First-principles data

[HSE03] tetragonal USbTe(100) surface [P4/nmm], film thickness 6.4 Å: computed band gap = 0.00 eV [measured: bulk USbTe (P4/nmm): band gap = 0 eV (a metal, no gap)]
[HSE06] orthorhombic CaBi2O4(010) surface [Fdd2], film thickness 8.9 Å: computed band gap = 3.29 eV
[GW (G₀W₀@r2SCAN)] monoclinic K2SnBr4 [C2/m]: computed band gap = 3.96 eV
[DD-r2SCANH] zircon-type scandium vanadate: computed band gap = 4.81 eV [measured: optical gap = 3.49 eV (77 K, lowest band of the luminescence excitation spectrum)]